Relaxed structures from a DFT study of Co on Zr's site in ZrO2 (P21/c)

They can include metastable forms and reference structures, such as a clean host or a free molecule. Learned potentials proposed many of the starting structures, and made any amorphous part.

A periodic cell (CoO48Zr23, charge +2, atomic moments summing to 0.9 μB), relaxed in r2SCAN with forces of up to 0.67 eV/Å left:
72
Lattice="6.0144 -5.2253 -5.2696 6.0144 5.2253 -5.2696 3.4302 0 10.5104" pbc="T T T"
O 8.599 0.903 -7.114
Zr 10.294 -0.293 -6.804
Zr 7.374 -2.809 -6.392
Zr 7.4 2.344 -6.405
O 9.07 -1.715 -6.015
O 10.968 1.265 -5.392
O 6.231 -1.268 -5.159
O 11.438 -1.27 -5.11
O 6.357 3.923 -5.07
O 8.112 -3.422 -4.45
O 8.133 1.765 -4.419
Zr 9.93 2.669 -4.276
O 7.366 4.513 -4.209
Zr 9.918 -2.362 -4.119
Zr 4.677 2.78 -4.055
Co 6.849 -4.376 -3.714
Zr 6.943 0.192 -3.738
Zr 12.144 0.188 -3.74
O 8.691 -0.88 -3.432
O 5.371 -3.873 -2.754
O 5.366 1.23 -2.753
O 10.577 1.317 -2.767
O 5.852 -1.377 -2.536
O 11.047 -1.343 -2.496
O 5.667 3.704 -2.415
O 7.711 -4.347 -2.054
O 12.897 0.934 -1.851
O 2.564 0.903 -1.801
O 7.708 0.864 -1.824
Zr 4.282 -0.225 -1.514
Zr 9.433 -0.218 -1.533
Zr 14.574 -0.183 -1.535
Zr 6.546 -2.812 -1.12
Zr 6.514 2.362 -1.103
O 8.206 3.547 -0.854
O 8.261 -1.752 -0.822
O 3.082 -1.721 -0.747
O 4.918 1.257 -0.087
O 10.074 1.285 -0.147
O 5.462 -1.303 0.098
O 10.568 -1.271 0.114
O 7.341 -3.591 0.702
O 12.407 1.713 0.736
O 7.263 1.723 0.825
Zr 8.988 -2.38 1.108
Zr 8.99 2.818 1.097
Zr 6.052 0.228 1.526
Zr 11.23 0.212 1.503
O 7.721 -0.947 1.844
O 12.909 -0.914 1.822
O 7.828 4.329 1.848
O 9.651 -3.875 2.528
O 9.652 1.331 2.488
O 4.607 -1.301 2.628
O 4.474 1.356 2.551
O 10.11 -1.326 2.732
O 10.134 3.876 2.779
O 6.807 0.874 3.433
Zr 8.549 -0.206 3.727
Zr 3.391 -0.118 3.847
Zr 5.606 -2.824 4.148
Zr 5.7 2.414 4.184
O 7.301 -1.686 4.452
O 7.487 3.481 4.499
O 9.26 1.286 5.127
O 9.278 -3.96 5.194
O 4.092 1.28 5.178
O 4.546 -1.26 5.381
O 6.405 1.713 6.089
Zr 8.071 -2.357 6.329
Zr 5.212 0.21 6.83
O 6.897 -0.923 7.129

A periodic cell (CoO48Zr23, charge -1, net moment 4 μB), relaxed in HSE06 with forces of up to 0.16 eV/Å left:
72
Lattice="6.0144 -5.2253 -5.2696 6.0144 5.2253 -5.2696 3.4302 0 10.5104" pbc="T T T"
O 8.56 0.91 -7.107
Zr 10.275 -0.235 -6.813
Zr 7.333 -2.881 -6.355
Zr 7.337 2.426 -6.368
O 9.053 -1.729 -6.053
O 10.932 1.277 -5.424
O 6.234 4.001 -5.171
O 11.377 -1.277 -5.146
O 6.235 -1.24 -5.139
O 8.031 -3.529 -4.451
O 8.106 1.728 -4.472
Zr 9.752 -2.429 -4.174
Zr 9.812 2.847 -4.177
Zr 12.06 0.212 -3.756
Zr 6.913 0.231 -3.746
O 8.62 -0.893 -3.43
O 5.453 -3.954 -2.813
O 5.36 1.341 -2.77
O 10.488 1.343 -2.789
O 5.816 -1.371 -2.513
O 10.946 -1.349 -2.514
O 5.83 3.868 -2.502
O 12.81 0.891 -1.871
O 7.742 -4.312 -1.785
O 2.546 0.886 -1.849
O 7.679 0.89 -1.841
Zr 4.25 -0.235 -1.548
Zr 9.396 -0.222 -1.54
Zr 14.572 -0.193 -1.541
Zr 6.502 -2.852 -1.128
Zr 6.484 2.396 -1.111
O 3.054 -1.718 -0.791
O 8.205 -1.715 -0.8
O 8.21 3.501 -0.8
O 4.918 1.266 -0.139
O 10.08 1.273 -0.146
O 5.377 -1.266 0.118
O 10.53 -1.263 0.123
O 7.246 -3.507 0.789
O 7.256 1.716 0.782
O 12.41 1.71 0.77
Zr 8.968 -2.395 1.091
Zr 8.965 2.847 1.091
Zr 6.06 0.227 1.509
Zr 11.216 0.227 1.524
Co 1.026 0.171 1.734
O 7.765 -0.902 1.83
O 12.914 -0.906 1.835
O 7.761 4.327 1.824
O 2.56 -0.893 1.852
O 9.678 -3.901 2.437
O 4.49 1.327 2.484
O 9.647 1.346 2.486
O 10.087 -1.352 2.749
O 4.93 -1.348 2.734
O 10.108 3.882 2.724
O 6.828 0.913 3.396
Zr 3.398 -0.219 3.743
Zr 8.533 -0.224 3.725
Zr 5.638 -2.838 4.147
Zr 5.644 2.403 4.149
O 7.305 -1.677 4.464
O 7.327 3.545 4.463
O 9.083 -3.826 4.96
O 4.086 1.278 5.112
O 9.216 1.292 5.109
O 4.519 -1.265 5.376
O 6.427 1.722 6.027
Zr 8.16 -2.451 6.327
Zr 8.156 2.894 6.333
Zr 5.246 0.225 6.758
O 6.93 -0.921 7.086

A periodic cell (CoO48Zr23, charge -1, net moment 4 μB), relaxed in DD-RSH-CAM with forces of up to 0.14 eV/Å left:
72
Lattice="6.0144 -5.2253 -5.2696 6.0144 5.2253 -5.2696 3.4302 0 10.5104" pbc="T T T"
O 8.572 0.928 -7.127
Zr 10.268 -0.239 -6.808
Zr 7.34 -2.882 -6.356
Zr 7.345 2.423 -6.37
O 9.041 -1.712 -6.035
O 10.952 1.275 -5.445
O 11.359 -1.281 -5.13
O 6.219 -1.234 -5.128
O 6.219 4.019 -5.143
O 8.043 -3.551 -4.474
O 8.12 1.709 -4.494
Zr 9.743 -2.432 -4.174
Zr 9.802 2.855 -4.171
Zr 12.065 0.213 -3.759
Zr 6.919 0.233 -3.748
O 8.606 -0.914 -3.408
O 5.479 -3.966 -2.843
O 5.376 1.336 -2.781
O 10.503 1.342 -2.803
O 5.799 -1.376 -2.501
O 10.933 -1.345 -2.499
O 5.816 3.866 -2.483
O 2.558 0.901 -1.87
O 7.693 0.908 -1.862
O 12.819 0.911 -1.892
O 7.751 -4.302 -1.817
Zr 4.244 -0.24 -1.548
Zr 9.392 -0.225 -1.539
Zr 14.564 -0.189 -1.536
Zr 6.511 -2.858 -1.132
Zr 6.49 2.391 -1.11
O 3.042 -1.703 -0.772
O 8.193 -1.7 -0.779
O 8.194 3.52 -0.775
O 4.934 1.265 -0.151
O 10.095 1.273 -0.158
O 5.36 -1.268 0.132
O 10.515 -1.264 0.135
O 7.262 -3.528 0.765
O 7.269 1.696 0.763
O 12.422 1.693 0.75
Zr 8.964 -2.394 1.095
Zr 8.957 2.852 1.096
Zr 6.064 0.228 1.508
Zr 11.221 0.229 1.521
Co 1.017 0.161 1.744
O 7.747 4.31 1.848
O 2.558 -0.908 1.872
O 7.753 -0.919 1.85
O 12.904 -0.92 1.855
O 9.693 -3.902 2.424
O 4.507 1.328 2.473
O 9.662 1.345 2.473
O 10.089 3.884 2.744
O 4.919 -1.346 2.75
O 10.072 -1.348 2.76
O 6.842 0.931 3.378
Zr 3.393 -0.222 3.743
Zr 8.528 -0.224 3.727
Zr 5.642 -2.839 4.147
Zr 5.651 2.402 4.147
O 7.294 -1.661 4.483
O 7.321 3.561 4.484
O 9.086 -3.806 4.935
O 4.103 1.28 5.098
O 9.232 1.301 5.097
O 4.502 -1.267 5.391
O 6.438 1.708 6.008
Zr 8.156 -2.449 6.322
Zr 8.15 2.895 6.337
Zr 5.251 0.227 6.755
O 6.917 -0.936 7.104

A periodic cell (CoO48Zr23, charge +3, net moment 2 μB), relaxed in DD-RSH-CAM with forces of up to 0.18 eV/Å left:
72
Lattice="6.0144 -5.2253 -5.2696 6.0144 5.2253 -5.2696 3.4302 0 10.5104" pbc="T T T"
O 8.623 0.914 -7.193
Zr 10.266 -0.289 -6.813
Zr 7.359 -2.792 -6.367
Zr 7.43 2.293 -6.443
O 9.042 -1.683 -6.004
O 10.962 1.279 -5.39
O 6.188 -1.283 -5.135
O 11.401 -1.264 -5.123
O 6.573 3.803 -4.975
O 8.185 1.658 -4.511
O 8.129 -3.434 -4.433
Zr 9.913 2.628 -4.277
O 7.431 4.291 -4.162
Zr 9.878 -2.356 -4.141
Zr 12.121 0.189 -3.775
Co 6.81 -4.378 -3.725
Zr 6.937 0.192 -3.738
O 8.657 -0.91 -3.394
O 5.379 1.262 -2.762
O 10.568 1.286 -2.78
O 5.407 -3.824 -2.7
O 11.024 -1.357 -2.497
O 5.805 -1.315 -2.506
O 5.665 3.747 -2.433
O 7.814 -4.355 -1.952
O 7.726 0.921 -1.869
O 12.878 0.944 -1.92
O 2.561 0.943 -1.816
Zr 9.415 -0.216 -1.555
Zr 14.523 -0.142 -1.597
Zr 4.251 -0.199 -1.511
Zr 6.51 2.381 -1.12
Zr 6.462 -2.687 -1.049
O 8.196 3.63 -0.88
O 8.226 -1.743 -0.814
O 3.089 -1.72 -0.734
O 10.09 1.29 -0.166
O 4.956 1.267 -0.1
O 5.43 -1.289 0.117
O 10.533 -1.276 0.113
O 7.312 -3.565 0.694
O 12.43 1.671 0.692
O 7.285 1.73 0.772
Zr 8.964 -2.376 1.105
Zr 8.977 2.811 1.11
Zr 11.226 0.198 1.486
Zr 6.074 0.259 1.524
O 12.882 -0.951 1.848
O 7.723 -0.924 1.847
O 7.806 4.323 1.828
O 9.665 -3.857 2.507
O 4.462 1.324 2.546
O 9.677 1.337 2.457
O 4.67 -1.356 2.658
O 10.075 -1.322 2.754
O 10.095 3.891 2.84
O 6.821 0.933 3.391
Zr 8.527 -0.21 3.722
Zr 3.564 -0.197 3.916
Zr 5.627 -2.864 4.138
Zr 5.703 2.438 4.187
O 7.27 -1.656 4.483
O 7.51 3.532 4.55
O 9.238 -3.987 5.127
O 9.28 1.278 5.1
O 4.154 1.284 5.188
O 4.538 -1.275 5.433
O 6.428 1.696 6.067
Zr 8.027 -2.338 6.332
Zr 8.056 2.765 6.456
Zr 5.211 0.234 6.865
O 6.865 -0.93 7.162

A periodic cell (CoO48Zr23, charge +2, net moment 3 μB), relaxed in DD-RSH-CAM with forces of up to 0.14 eV/Å left:
72
Lattice="6.0144 -5.2253 -5.2696 6.0144 5.2253 -5.2696 3.4302 0 10.5104" pbc="T T T"
O 8.591 0.919 -7.131
Zr 10.271 -0.213 -6.804
Zr 7.377 2.398 -6.376
O 9.071 -1.775 -5.936
O 10.922 1.311 -5.396
O 6.255 -1.241 -5.166
O 11.435 -1.216 -5.128
O 6.178 3.998 -5.093
O 7.093 -3.86 -4.783
O 8.141 1.701 -4.495
Zr 9.81 2.84 -4.183
Zr 10.029 -2.285 -4.14
Zr 6.956 0.207 -3.772
Zr 12.131 0.281 -3.741
O 8.645 -0.986 -3.411
O 5.4 1.287 -2.786
O 10.565 1.351 -2.772
O 5.515 -4.058 -2.71
O 5.777 -1.373 -2.526
O 11.013 -1.311 -2.524
O 5.792 3.8 -2.471
O 7.883 -4.045 -1.969
O 7.742 0.902 -1.89
O 2.584 0.971 -1.897
O 12.944 0.962 -1.898
Zr 4.227 -0.197 -1.551
Zr 9.423 -0.223 -1.547
Zr 6.421 -2.768 -1.103
Zr 6.538 2.341 -1.132
O 3.034 -1.674 -0.753
O 8.183 -1.704 -0.813
O 8.187 3.578 -0.791
O 10.139 1.276 -0.154
O 4.934 1.307 -0.139
O 5.371 -1.253 0.109
O 10.522 -1.276 0.089
O 7.29 -3.542 0.695
O 7.298 1.688 0.735
O 12.513 1.656 0.736
Zr 8.956 -2.379 1.044
Zr 8.986 2.827 1.081
Zr 6.091 0.225 1.502
Zr 11.245 0.232 1.492
Co 0.846 -0.173 1.694
O 7.746 -0.936 1.848
O 12.879 -0.986 1.905
O 2.522 -0.867 1.885
O 7.775 4.288 1.865
O 9.701 -3.855 2.412
O 4.513 1.37 2.457
O 9.691 1.353 2.464
O 4.92 -1.333 2.734
O 10.089 -1.285 2.693
O 10.108 3.89 2.75
O 6.841 0.919 3.365
Zr 3.464 -0.267 3.737
Zr 8.53 -0.191 3.714
Zr 8.539 4.936 3.692
Zr 10.83 -2.727 3.944
Zr 5.649 2.385 4.145
Zr 5.684 -2.842 4.159
O 7.347 -1.669 4.516
O 7.326 3.529 4.484
O 9.27 -3.803 5.019
O 4.084 1.249 5.075
O 9.246 1.295 5.092
O 4.533 -1.291 5.373
O 6.416 1.674 5.987
Zr 8.134 -2.361 6.364
Zr 8.101 2.809 6.353
Zr 5.215 0.217 6.752
O 6.892 -0.937 7.119

A periodic cell (CoO48Zr23, charge -3, net moment 2 μB), relaxed in DD-RSH-CAM with forces of up to 0.11 eV/Å left:
72
Lattice="6.0144 -5.2253 -5.2696 6.0144 5.2253 -5.2696 3.4302 0 10.5104" pbc="T T T"
O 8.532 0.897 -7.106
Zr 10.283 -0.205 -6.823
Zr 7.335 2.425 -6.351
Zr 7.366 -2.873 -6.335
O 9.057 -1.699 -6.069
O 10.971 1.249 -5.406
O 6.204 3.944 -5.175
O 6.235 -1.254 -5.134
O 11.366 -1.277 -5.121
O 8.107 -3.475 -4.51
O 8.113 1.714 -4.483
Zr 9.765 -2.411 -4.184
Zr 9.838 2.856 -4.154
Zr 6.917 0.226 -3.749
Zr 12.07 0.229 -3.746
O 8.624 -0.885 -3.422
O 5.364 1.316 -2.79
O 10.5 1.316 -2.789
O 5.297 -3.884 -2.745
O 5.825 -1.359 -2.527
O 10.94 -1.333 -2.487
O 5.74 3.817 -2.475
O 2.556 0.89 -1.863
O 12.811 0.899 -1.869
O 7.712 -4.33 -1.792
O 7.678 0.896 -1.849
Zr 4.255 -0.254 -1.551
Zr 9.39 -0.216 -1.534
Zr 14.548 -0.194 -1.527
Zr 6.523 -2.903 -1.156
Zr 6.483 2.401 -1.098
O 3.05 -1.725 -0.8
O 8.22 -1.718 -0.805
O 8.142 3.507 -0.745
O 4.925 1.258 -0.154
O 10.047 1.27 -0.129
O 5.37 -1.264 0.087
O 10.525 -1.256 0.132
O 7.262 -3.497 0.791
O 7.253 1.719 0.788
O 12.387 1.72 0.771
Zr 8.977 -2.397 1.084
Zr 8.942 2.85 1.089
Zr 6.048 0.213 1.507
Zr 11.208 0.243 1.526
Co 0.955 0.168 1.627
O 2.698 -0.93 1.845
O 7.812 -0.871 1.81
O 12.902 -0.894 1.815
O 7.756 4.327 1.856
O 9.676 -3.899 2.453
O 4.523 1.366 2.475
O 9.652 1.363 2.492
O 5.129 -1.304 2.675
O 10.091 3.898 2.742
O 10.09 -1.354 2.755
O 6.841 0.921 3.396
Zr 3.406 -0.285 3.671
Zr 8.527 -0.237 3.72
Zr 5.584 -2.798 4.143
Zr 5.634 2.387 4.143
O 7.314 -1.662 4.473
O 7.311 3.541 4.472
O 9.121 -3.86 5.007
O 4.108 1.287 5.124
O 9.224 1.268 5.108
O 4.509 -1.263 5.406
O 6.427 1.711 6.025
Zr 8.14 -2.451 6.338
Zr 8.133 2.879 6.346
Zr 5.226 0.226 6.761
O 6.916 -0.924 7.091
